Computed values

According to r²SCAN, the Ta-Pd-Ag compound TaPd6Ag in No. 123 has an Im ε_inter at ħω = 0.5 eV of 24, an Im ε_inter at ħω = 0.75 eV of 15, an Im ε_inter at ħω = 1 eV of 17, an Im ε_inter at ħω = 1.25 eV of 21, an Im ε_inter at ħω = 1.5 eV of 29 and an Im ε_inter at ħω = 2 eV of 48.

At the r²SCAN level, the Hf-Ti-Zn compound HfTiZn in No. 107 shows a C11 of 193 GPa, a C12 of 61.7 GPa, a C13 of 101 GPa, a C33 of 155 GPa, a C44 of 115 GPa and a C66 of 42.5 GPa.

According to r²SCAN, NbCo3 in P63/mmc has a magnetization M of 0.00 μ_B/atom. As measured, NbCo3 (C15, Fd-3m) has a saturation moment per atom of 0.128 μB.

At the r²SCAN level, YCoC (yttrium cobalt carbide) in No. 123 shows an atomic volume of 15.3 Å3/atom.

According to r²SCAN, the Sr-Pd compound SrPd5 in No. 191 has an atomic volume of 18.6 Å3/atom. In the lab, it shows a volume of 18.66 Å³/atom (diffraction).

According to r²SCAN, the Sr-Ir-Cu-Ga compound SrIrCuGa in No. 160 has a number of electrons in occupied 4p states per Ga atom of 2.6 and a barycentre of the filled part of the Ga 4p band referenced to the Fermi energy of -3.22 eV.

At the r²SCAN level, Ra2LaTaO6 (radium lanthanum tantalum oxide) in No. 12 shows an energy separation between the two highest valence bands of 0.01 eV.

At the r2SCAN+rVV10 shifted to the HSE06 gap level, C17H38N4O3 in P1 shows a n (λ = 589 nm, E at 9° to a) of 1.58, a n at 589 nm along the indicatrix axis 24° from the crystallographic c axis of 1.60 and a n (λ = 589 nm, E at 58° to b) of 1.60.

According to r²SCAN, Y7Ni2Se2 (yttrium nickel selenide) in No. 44 has a magnetization M of 0.11 μ_B/atom.

At the r2SCAN+rVV10 shifted to the HSE06 gap level, Ca4BiS2 (calcium bismuth sulfide) in No. 63 shows a n(0) of 2.92, an ε_inf of 8.52, a refractive index at 589 nm of 2.57, a long-wavelength Δn of 0.225, a Δn at 589 nm of 0.325 and a direct absorption onset at α = 1 μm⁻¹ of 0.89 eV.

According to r²SCAN, the Au-Zn compound Au3Zn13 in No. 38 has a plasma frequency of 7.14 eV, a √⟨v_F²⟩ of 9.64 ×10⁵ m/s, an electrical resistivity times electron MFP of 10.3 ×10⁻¹⁶ Ω m², a lowest plasma frequency ω_p of 7.00 eV, a maximum plasma energy ħω_p of 7.25 eV and a ρ × λ (best axis) of 9.95 ×10⁻¹⁶ Ω m².

At the r²SCAN level, Sc5SiS4 in No. 87 shows an Im ε_inter at ħω = 0.5 eV of 19, an Im ε_inter at ħω = 0.75 eV of 6.6, an Im ε_inter at ħω = 1 eV of 3.4, an Im ε_inter at ħω = 1.25 eV of 2.2, an Im ε_inter at ħω = 1.5 eV of 2.5 and an Im ε_inter at ħω = 2 eV of 5.8.

According to HSE, CrI2Br in No. 12 has a theoretical lowest direct bandgap of 1.96 eV and a theoretical E_gap with SO coupling of 1.72 eV.

At the r2SCAN+U+rVV10 level, vanadyl molybdate (VMoO5) in No. 8 shows a nearest-neighbour bond length d(V–O) of 1.59 Å and a nearest-neighbour bond length d(Mo–O) of 1.69 Å.

According to r²SCAN, BaPd2Cu3 in P6/mmm has a Ba 5d PDOS at E_F (states/eV/Ba atom) of 0.31, a Pd 4d PDOS at E_F (states/eV/Pd atom) of 0.13 and a Cu 3d PDOS at E_F (states/eV/Cu atom) of 0.073.

At the r²SCAN level, the Ti-Rh-In compound TiRhIn in No. 123 shows an unscreened free-carrier plasma energy ħω_p of 2.04 eV, a minimum principal-axis bare plasma energy ħω_p,min of 1.82 eV, a lowest bulk plasmon energy of 13.14 eV, a solar absorptivity of the opaque material of 46 %, a daylight transmission at 10 nm thickness of 23 % and a hyperbolic window width of 0.00 eV.